Computed values

## Cs₃SeTaTe₃ in R3m, rhombohedral
DFT-PBEsol results
remark: without LO-TO splitting
ω_max(Γ): 283 cm^-1

## TaTi₂W₃ in Cmmm, orthorhombic
DFT (r2SCAN) results
ΔHf: 0.05 eV per atom

## Ga₃In₂N₄Sb in Cm, monoclinic
hybrid DFT (HSE06) results
ΔHf: 0.00 eV per atom

## GeK₄P₄Si in I222, orthorhombic
hybrid DFT (HSE06) results
ΔHf: -0.49 eV per atom

## CFe₂ in I4/mcm, tetragonal
hybrid DFT (HSE06) results
remark: doubtful
ΔHf: 0.49 eV per atom
lab value: CFe2 (phase not stated): formation enthalpy = 20.6 kJ/mol (298 K)

## AgIn₂Sn in Cm, monoclinic
DFT-PBEsol results
lowest ω_opt(Γ) (< 0 if imaginary): 21.45 cm^-1

## BiMg₄N₆Sb in Cm, monoclinic
DFT-PBEsol results
transverse wave speed cT in a polycrystalline solid: 3.260 km/s
θD from elastic constants: 449.8 K

## La₂MgY in Fm-3m, cubic
optB88-vdW results
V/N: 32.3 Å³/atom

## Al2ZrO5 in Cmcm, +1% biaxial strain in the (001) plane, other dimensions held
evGW0@r2SCAN results
calculated energy band gap: 7.31 eV

## Al₂GaN₃ in P-3m1, trigonal, external pressure of 12 GPa
DFT (r2SCAN) results
V/N: 8.3 Å³/atom

## Br₂LiRb in Immm, orthorhombic, uniaxial [100] strain of +1.5%
DFT-PBEsol results
V/N: 30.8 Å³/atom
lab value: unstrained Br2LiRb (Cmcm): volume = 31.56 Å³/atom (diffraction)

## Cl₂HgO₂Sr₂ in C2/m, monoclinic, (001) biaxial strain, ε = -0.5%
B3PW91 results
calculated energy band gap: 5.31 eV

## LaNRh₂Si₂ in I4/mmm, tetragonal
DFT-PBEsol results
lowest ω_opt(Γ) (< 0 if imaginary): 107.1 cm^-1

## NiPTa in P-6m2, hexagonal
DFT (r2SCAN) results
V/N: 13.2 Å³/atom

## HgZn3S2Te2 in R3m
vdW-DF-cx results
ΔHf: -0.48 eV per atom

## In₂N in R-3m, rhombohedral, at the lattice parameters of Sc₂N
HSE06+D3(BJ) results
electronic density of states near the Fermi level (within about 0.2 eV): 0.211 states/eV per atom

## Mg₄RbSb₃ in R-3m, rhombohedral
DFT-PBEsol results
CBM effective mass: 0.29 mₑ

## AlB2P2As in I-4m2, +3% biaxial strain in the (100) plane
r2SCAN+D4 results
elastic strain energy: 25.38 meV per atom
mean in-plane stress σ∥ (positive = tensile): 8.705 GPa

## MnS₂Sc₂Se₂ in P1, triclinic
DFT-PBEsol results
highest spin magnetic moment among all atomic sites: 4.014 Bohr magnetons

## CsRb4I2Cl3 in Immm
DFT (r2SCAN) results
remark: doubtful
orientationally averaged effective hole mass (harmonic average): 1.590 mₑ

## Hg₃Se₂Te₂Zn in R3m, rhombohedral
Stillinger-Weber (force field) results
elastic modulus C44: 15.52 GPa
Poisson's ratio (Hill): 0.341
speed of sound (longitudinal, polycrystalline): 3.068 km/s
transverse wave speed cT in a polycrystalline solid: 1.508 km/s
θD from elastic constants: 163.1 K

## La₂MgNY in P4/mmm, tetragonal
DFT (r2SCAN) results
V/N: 25.3 Å³/atom

## AgSn in I4₁/amd, tetragonal
DFT-PBEsol results
V/N: 20.9 Å³/atom

## Mo₂S₈SnTi in P2/m, monoclinic
DFT (LDA) results
remark: doubtful: it includes the strain energy of another functional's geometry
ΔHf: -0.76 eV per atom